Calculated properties

[r²SCAN+rVV10 shifted to the HSE06 gap] RbMgBrCl2 [P4/mmm]: zero-frequency electronic refractive index = 1.72, high-frequency dielectric constant ε_∞ = 2.97, refractive index n (λ = 589 nm) = 1.75, long-wavelength Δn = 0.022, Δn(589 nm) = 0.024, reciprocal dispersive power = 44
[r²SCAN+SOC] epsilon-zinc(II) hydroxide: hole-band spin splitting = 0.00 meV, energy separation of the spin-split conduction bands = 0.00 meV
[r2SCAN] MgNi2In [P4/mmm, tetragonal]: volume-normalised absorption cross-section of a small spherical particle in water over 400–700 nm = 21 μm²/μm³, volume-normalised absorption cross-section of a small spherical particle in water over 700–1350 nm = 7.5 μm²/μm³
[r2SCAN] Pd12CuZn3 [P4/mmm, tetragonal]: volume-normalised absorption cross-section of a small spherical particle in water over 400–700 nm = 18 μm²/μm³, volume-normalised absorption cross-section of a small spherical particle in water over 700–1350 nm = 4.1 μm²/μm³
[r²SCAN+rVV10] Na2BaAs4 [C2/c]: absolute value of the nuclear quadrupole coupling constant of barium = 53.3 MHz, highest Ba NQR frequency = 30.3 MHz
[r2SCAN] Ti3P-type Nb3Si [P42/n]: compression modulus = 190 GPa
[r²SCAN+U] orthorhombic holmium nickel oxide: density ρ = 8.62 g/cm3
[r2SCAN] Y3HfRu4 [P4/mmm]: elastic stiffness C11 = 258 GPa, elastic stiffness C12 = 81.0 GPa, elastic stiffness C13 = 78.6 GPa, elastic stiffness C33 = 245 GPa, elastic stiffness C44 = 48.1 GPa, elastic stiffness C66 = 47.5 GPa
[r2SCAN] Ba3Pt2Ag2Zn4 [P-3m1, trigonal]: average Bader charge of Ba = 1.26 e, average Bader charge of Pt = -1.37 e, average Bader charge of Ag = -0.63 e, average Bader charge of Zn = 0.05 e
[r²SCAN+rVV10] CsCrP2Se4S3 [C2, monoclinic]: largest sphere-integrated spin magnetisation = 2.77 μ_B
[r2SCAN] NaEuW2O8 [I-4, tetragonal]: formation energy from the elements = -2.60 eV per atom
[HSE06] RbKPuCl6 [P-31c, trigonal]: calculated direct gap E_g^dir = 2.88 eV
[r²SCAN+SOC] C12H11N5O6S [P-1]: hole-band spin splitting = 0.00 meV, linear spin-splitting coefficient for holes = 0.00 eV Å, energy separation of the spin-split conduction bands = 0.00 meV, SOC-induced spin-splitting parameter α (conduction band) = 0.00 eV Å
[r²SCAN+rVV10] CdAl4Sb4S [R3m]: cadmium 4d occupation number per atom = 10, VBM-referenced center of mass of the occupied Cd 4d partial DOS = -8.88 eV, aluminum 3p occupation number per atom = 1.9, antimony 5s occupation number per atom = 1.4, VBM-referenced center of mass of the occupied Sb 5s partial DOS = -9.42 eV, antimony 5p occupation number per atom = 3.7
[r2SCAN] CaPdAuSn2 [P4/nmm]: electronic density of states N(E_F) with SO coupling = 0.40 per eV per atom
[r²SCAN+U] CaNi2Fe(PO4)3 [Imma, orthorhombic]: absolute value of the nuclear quadrupole coupling constant of nickel = 1.53 MHz, highest Ni NQR frequency = 0.828 MHz, electric field gradient V_zz at Fe = 8.91 ×10²¹ V/m², iron electric field gradient (EFG) asymmetry parameter = 0.46
[r2SCAN] Y3CoAl3Sn2 [P-62m, hexagonal]: Co–Al nearest-neighbor distance = 2.64 Å, Y–Co nearest-neighbor distance = 2.77 Å, Al–Sn nearest-neighbor distance = 2.92 Å
[r2SCAN] La2CoIr3Ge4 [P-4m2, tetragonal]: elastic stiffness C11 = 202 GPa, elastic stiffness C12 = 110 GPa, elastic stiffness C13 = 122 GPa, elastic stiffness C33 = 208 GPa, elastic stiffness C44 = 54.3 GPa, elastic stiffness C66 = 16.0 GPa
[r²SCAN+rVV10] SbH4PO4F6 [C2/c, monoclinic]: electron density-of-states effective mass = 0.91 mₑ, effective density of states in the conduction band at 300 K = 2.2e+19 cm^-3, energy difference between the first and second conduction bands = 0.16 eV, effective mass of a hole (m*_h) = 18 mₑ, hole density-of-states effective mass = 11 mₑ, effective DOS N_v (T = 300 K) = 9.5e+20 cm^-3
[r²SCAN+rVV10 shifted to the HSE06 gap] Pd2N2F3 [C2/m, monoclinic]: absorption threshold for vertical transitions at α = 10 μm⁻¹ = 0.86 eV, photovoltaic efficiency limit of a 0.5 μm film from direct optical transitions = 24.9 %
[r2SCAN] Zr2NiPd3Al2 [P3m1, trigonal]: unscreened Drude ħω_p = 4.37 eV, lowest unscreened intraband plasma energy over electric-field directions = 3.43 eV, lowest-energy plasmon = 13.93 eV, α_s (opaque sample) = 48 %, T_lum (film thickness 10 nm) = 26 %, bandwidth of hyperbolic dispersion = 0.00 eV
[r2SCAN] SrCu2 [C2/m]: unscreened Drude ħω_p = 4.36 eV, lowest unscreened intraband plasma energy over electric-field directions = 3.17 eV, lowest-energy plasmon = 7.33 eV, plasmonic quality factor −ε_1/ε_2 at 633 nm = 0.65, α_s (opaque sample) = 37 %, T_lum (film thickness 10 nm) = 39 %
[r²SCAN+SOC] MnSbTe4 [C2/m, monoclinic]: magnetocrystalline anisotropy constant = 1.38 MJ/m³, magnetic anisotropy energy (MAE) = 1.5 meV per magnetic atom, spin contribution to the magnetization = 0.19 T
[r2SCAN] Ca2Au3ZnSn4 [P-4m2, tetragonal]: electric field gradient V_zz at Ca = 1.24 ×10²¹ V/m², calcium electric field gradient (EFG) asymmetry parameter = 0.02, absolute value of the nuclear quadrupole coupling constant of calcium = 1.22 MHz, highest Ca NQR frequency = 0.262 MHz, electric field gradient V_zz at Zn = -3.05 ×10²¹ V/m², zinc electric field gradient (EFG) asymmetry parameter = 0.00
[r2SCAN] Ca2Pt4GeAs3 [P-4m2]: platinum 5d occupation number per atom = 9.0, platinum 5d band centre (filled states only, Fermi level at zero) = -3.80 eV, germanium 4s occupation number per atom = 1.6, germanium 4s band centre (filled states only, Fermi level at zero) = -8.82 eV, germanium 4p occupation number per atom = 2.9, germanium 4p band centre (filled states only, Fermi level at zero) = -3.88 eV
[r2SCAN] NiAuZn2 [I4/mmm, tetragonal]: DOS(E_F) = 0.32 per eV per atom
[r2SCAN] YScNiRu [P4mm, tetragonal]: ε″ (interband, 3 eV) = 13, ε″ (interband, 5 eV) = 10
[r2SCAN] LaNiPdGa [P-3m1]: plasma frequency ω_p = 4.54 eV, root-mean-square Fermi velocity = 5.25 ×10⁵ m/s, ρ·λ = 13.3 ×10⁻¹⁶ Ω m², minimum plasma frequency = 3.33 eV, maximum plasma frequency = 5.04 eV, electrical resistivity times electron mean free path (ρ·λ) for transport along the best axis = 11.1 ×10⁻¹⁶ Ω m²
[r2SCAN] rhombohedral potassium iodate [R3m, rhombohedral]: volume per atom = 17.9 Å³/atom; vs experimental value: KIO3 (P1): volume 17.76 Å³/atom (diffraction)
[r2SCAN] CaRhIn [Pnma, orthorhombic]: Rh–In nearest-neighbor distance = 2.73 Å, Ca–Rh nearest-neighbor distance = 3.08 Å
[r²SCAN+rVV10] GaCr4Te8 [F-43m, cubic]: average Bader charge of Ga = 0.67 e, average Bader charge of Cr = 0.99 e, average Bader charge of Te = -0.58 e
[r2SCAN] Mo6ZnSi [Pm-3, cubic]: volume-normalised absorption cross-section of a small spherical particle in water over 400–700 nm = 8.5 μm²/μm³, volume-normalised absorption cross-section of a small spherical particle in water over 700–1350 nm = 3.4 μm²/μm³